Calculated properties

## Pt3GeSi (Cmcm, orthorhombic)
DFT-PBE results
volume: 16 Å^3/atom

## SrAlP (P4/nmm, tetragonal)
SevenNet-l3i5 (machine-learned potential) results
volume: 27 Å^3/atom

## HfZr3Se8 (P-3m1, trigonal)
r2SCAN+rVV10 results
volume: 26 Å^3/atom

## Mn2AuIn (P4/mmm, tetragonal)
MACE-MPA-0 (machine-learned potential) results
volume: 17 Å^3/atom

## WMoS4 (P-6m2)
PET-OMAD-S+D3(BJ) (machine-learned potential) results
volume: 16 Å^3/atom

## sodium nitrite (Imm2, orthorhombic), ε_[010] = +2%, uniaxial
DFT-PBE results
volume: 14 Å^3/atom
expt.: unstrained NaNO2 (Imm2): volume = 13.83 Å³/atom (diffraction)

## LiWO2 (R-3m, rhombohedral)
PET-OMat-S (machine-learned potential) results
volume: 10 Å^3/atom

## GaAl2PAs2 (P3m1, trigonal)
DFT-PBEsol results
volume: 22 Å^3/atom